Simulation summary

At the MACE-MPA-0 (machine-learned potential) level, Ti2V2Si3Ge (Pm) (uniaxially strained by +1.2% along [100]) shows a cell volume per atom of 14.3 Å³/atom.
At the SevenNet-l3i5 (machine-learned potential) level, antiperovskite Co3InN (uniaxially strained by +1% along [111]) shows a cell volume per atom of 11.5 Å³/atom.
At the EAM (force field) level, TaW6 (C2/m) (-1.2% biaxial strain in the (001) plane) shows a cell volume per atom of 15.9 Å³/atom.
At the GFN1-xTB (tight binding) level, ZrSe2 (P-3m1) (-3% uniaxial strain along [11-20]) (remark: doubtful: it relaxed to a cell whose proportions differ from the given one's by over 8%) shows a cell volume per atom of 24.1 Å³/atom.
At the r²SCAN level, CaAgAs (P6_3/mmc) shows a cell volume per atom of 22.4 Å³/atom. In experiments on CaAgAs (P-62m), the volume is 21.32 Å³/atom (diffraction).
At the GGA-PBEsol level, Sr3NBi (Pm-3m) shows a cell volume per atom of 27.8 Å³/atom.
At the GGA-PBEsol level, TiNi austenite shows a cell volume per atom of 13.1 Å³/atom. In experiments on TiNi (P21/m), the volume is 13.68 Å³/atom (diffraction).
According to LDA, Al2PAs (R3m) (+2.4% biaxial strain in the (0001) plane) has a cell volume per atom of 21.9 Å³/atom.
At the PET-OMat-S+D3(BJ) (machine-learned potential) level, 2H-SnS2 (-0.8% isotropic strain within the (0001) plane) shows a cell volume per atom of 22.4 Å³/atom.
At the PET-OMAD-S (machine-learned potential) level, Al5Sb4Bi (I-4m2) shows a cell volume per atom of 29.7 Å³/atom.
At the PET-MAD-S 1.6 (machine-learned potential) level, GaSe (Fm-3m) shows a cell volume per atom of 20.4 Å³/atom. When GaSe (P63/mmc) is measured, the volume is 24.24 Å³/atom (diffraction).
According to GGA-PBEsol, GeZr2SnO8 (Amm2) has a cell volume per atom of 11.0 Å³/atom.
According to PET-OMat-S (machine-learned potential), rutile HfO2 (under 9 GPa) has a cell volume per atom of 12.2 Å³/atom. Experimentally, HfO2 (P21/c) at ambient pressure has a volume of 11.53 Å³/atom (diffraction).
According to PET-OMat-S (machine-learned potential), La2MnAlO6 (P4/mmm) (under 8 GPa) has a cell volume per atom of 11.1 Å³/atom.
At the rev-vdW-DF2 level, CdI2-type MnI2 (under 4 GPa) (remark: not the ground state) shows a cell volume per atom of 28.8 Å³/atom.
At the PET-OMat-S+D3(BJ) (machine-learned potential) level, In2Ga2P3As (R3m) (-3% isotropic strain within the (0001) plane) shows a cell volume per atom of 22.5 Å³/atom.
According to r²SCAN, Si2GeSn (P3m1) has a cell volume per atom of 24.1 Å³/atom.
According to GGA-PBE, Nd2O2Se (P-3m1) (+1% biaxial strain in the (0001) plane) has a cell volume per atom of 19.6 Å³/atom. Measurements on unstrained Nd2O2Se (P-3m1) find a volume of 19.12 Å³/atom (diffraction).
According to PET-OMAD-S (machine-learned potential), KHgI3 (Pm-3m) has a cell volume per atom of 40.9 Å³/atom. Measurements on KHgI3 (Pna21) find a volume of 46.80 Å³/atom (diffraction).
At the GGA-PBE level, WP (P-6m2) (at 10 GPa) shows a cell volume per atom of 14.1 Å³/atom. When WP (Pnma) at ambient pressure is measured, the volume is 14.39 Å³/atom (diffraction).
At the GGA-PBE level, ScSb3Se3Te3 (Cm) (at 3 GPa) shows a cell volume per atom of 27.9 Å³/atom.
At the revPBE level, CdTe (P63/mmc) shows a cell volume per atom of 30.2 Å³/atom. When CdTe (F-43m) is measured, the volume is 34.01 Å³/atom (diffraction).
At the GGA-PBEsol level, Si5Ge7 (Cm) (at 2 GPa) shows a cell volume per atom of 21.2 Å³/atom.
At the r²SCAN level, Heusler TiAlRu2 (Fm-3m) shows a cell volume per atom of 13.9 Å³/atom.